Calculated properties

compound & space group & theory & result & experiment \\
\hline
(PBrCl3)(I3) & P21/m, No. 11 & r2SCAN+D4 & density 3.27 g/cm³; energy above competing phases 38 meV/atom & - \\
lead metasilicate & Pm-3m, No. 221 & r2SCAN & bulk modulus 228 GPa & PbSiO3 (P2/c): bulk modulus = 52 GPa (synchrotron X-ray diffraction in a diamond anvil cell with helium) \\
Mn2Co3NiSi2 & Pn-3m, No. 224 & r2SCAN & net moment 1.38 μB per atom & - \\
Tl3Mg2F7 & I4/mmm, No. 139 & r2SCAN & energy of formation -2.74 eV per atom & - \\